SOGGA gives ordered Ge<sub>0.25</sub>Sn<sub>0.75</sub> in Cmme, no. 67 a volume of 33.0 Å3/atom.
HISS gives rock-salt yttrium nitride in Fm-3m, no. 225 (uniaxial [001] strain of -3%) a volume of 14.2 Å3/atom. Experiment gives unstrained YN (Fm-3m) a volume of 14.50 Å³/atom (diffraction).